At the SCAN level, WAlO4 (tungsten aluminum oxide) in Cmmm (+1.5% biaxial strain in (001), no Poisson relaxation) shows a density of states within about 0.2 eV of the Fermi level of 0.158 states/eV per atom.
According to DFT-PBEsol, In2CuPSe2 in I-4m2 has a volume of 24.5 Å³ per atom.
According to DFT-r2SCAN, In4PAsSb2 in Aem2 (at 1.5 GPa) has a lattice constant a of 8.824 Å, a lattice constant b of 8.800 Å, a lattice constant c of 12.39 Å, a density of 5.582 g/cm³, a mean distance to the nearest neighbour of 2.632 Å and a shortest distance from As to its first shell of neighbours of 2.618 Å.
At the GW (G₀W₀@r²SCAN) level, C6H4N2Se in P21/c (at 3 GPa) shows a calculated band gap of 5.14 eV.
According to r²SCAN+SOC, LaTaO4 (lanthanum orthotantalate) in Pbca ((001) plane strained biaxially by -2.4%) has a volume of 13.6 Å³ per atom. In experiments on unstrained LaTaO4 (Pbca), the volume is 13.66 Å³/atom (diffraction).
According to DFT-PBEsol, intermetallic V5Ru in P4/mmm has a volume of 13.0 Å³ per atom.
According to DFT-PBEsol, intermetallic W2Ru5Al in Amm2 has a density of states within about 0.2 eV of the Fermi level of 0.808 states/eV per atom, a shear modulus (Hill average) of 107.0 GPa, a Young's modulus (Hill average) of 287.3 GPa, a Poisson's ratio (Hill average) of 0.343, a longitudinal speed of sound in a polycrystal of 5.780 km/s and a transverse speed of sound in a polycrystal of 2.827 km/s.
According to HSE06+D3, C3H3N7S3 in P-1 (at 3 GPa) has a calculated smallest direct gap of 1.474 eV.
According to DFT-HSE06, CaCO3 (calcium carbonate) in Pmmn (at the lattice parameters of SrCO3) has a calculated band gap of 6.05 eV.
At the SCAN level, Be2GeSiAs4 in I-4 (remark: doubtful: it includes the strain energy of another functional's geometry) shows an energy of formation of -0.26 eV per atom.
At the HISS level, InLaAu2Zn2 in C2/m shows a volume of 21.1 Å³ per atom.
According to HSE06+D3, TlInCl6 (thallium indium chloride) in C2 ((001) plane strained biaxially by -2.4%) (remark: doubtful) has a hole mass (harmonic mean over directions) of 2.150 m_e.
At the r²SCAN+rVV10 level, Hg4CdMgSe2Te4 in C2 (remark: doubtful) shows a mean electron mass of 0.38 electron masses.
At the PET-OMat-S (machine-learned potential) level, Ta5Ag3 in C2/m (remark: without LO-TO splitting) shows a top optical phonon of 188 cm⁻¹.
At the DFT-r2SCAN level, intermetallic Ti3MoAl2 in P-3m1 (+0.75% axial strain in the [0001] direction) shows a lattice constant a of 4.472 Å, a lattice constant c of 5.553 Å, a density of 5.068 g/cm³, a mean distance to the nearest neighbour of 2.706 Å, a shortest distance from Ti to its first shell of neighbours of 2.675 Å and a longest distance from Ti to its first shell of neighbours of 3.235 Å.
At the BEEF-vdW level, HfZr2PdNi3P4 in Pm (remark: doubtful: it includes the strain energy of another functional's geometry) shows an energy of formation of -0.95 eV per atom.